DFT results

* As1 P3 S12 Zr2 (space group Pm): r²SCAN atomic volume 25 A^3/atom
* anti-NiAs-type niobium nitride: GGA-PBEsol atomic volume 10 A^3/atom; vs experiment: volume = 10.55 Å³/atom (diffraction)
* zinc-blende ZnSe (space group F-43m): r²SCAN atomic volume 23 A^3/atom; vs experiment: volume = 22.55 Å³/atom (diffraction)
* As1 P3 Te4 Th4 (space group I-42m): GGA-PBEsol atomic volume 26 A^3/atom